DFT results

Within PW91, NbW2Si6 (space group C222) is found to have a calculated energy band gap of 0.00 eV. Ba2ZrTiO6 (space group Fm-3m) (under an applied pressure of 5 GPa) was studied in HSE06, where its calculated energy band gap equals 3.90 eV. Measurements on Ba2ZrTiO6 (alloy, Pm-3m) at ambient pressure find a band gap of 3.3 eV (diffuse reflectance).